First-principles data

Formula & Symmetry & System & Method & Volume [Å³/atom] & observed \\
\hline
Ag$_{2}$Au$_{7}$Cu & No. 5 & - & GGA-PBEsol & 16.4 & - \\
α-PbO & - & - & rev-vdW-DF2 & 20.5 & volume = 19.88 Å³/atom (300 K, diffraction) \\
MgSc2B6 & P6/mmm & - & r²SCAN & 9.9 & - \\
AlGa$_{2}$Hf & No. 139 & - & HSE & 16.9 & - \\
Mo$_{3}$HfC$_{4}$ & No. 65 & - & HSE & 10.6 & - \\
VCl$_{2}$ & No. 12 & - & DFT-LDA & 18.4 & - \\
Nb$_{6}$CN$_{2}$ & No. 149 & - & r²SCAN & 13.6 & - \\
TiPt2 & Cmcm & - & EAM (force field) & 15.8 & - \\
Mg$_{2}$CaP$_{2}$O$_{8}$ & No. 147 & - & r²SCAN & 13.4 & - \\
Lu$_{4}$Ba$_{3}$O$_{9}$ & No. 146 & +1.2% biaxial strain in the (10-10) plane & MACE-MPA-0 (machine-learned potential) & 16.7 & unstrained Lu4Ba3O9 (R3): volume = 16.24 Å³/atom (diffraction) \\
Co$_{2}$V & No. 71 & - & GGA-PBEsol & 10.9 & - \\
GaAg$_{2}$ZnBa & No. 107 & - & GGA-PBEsol & 22.5 & - \\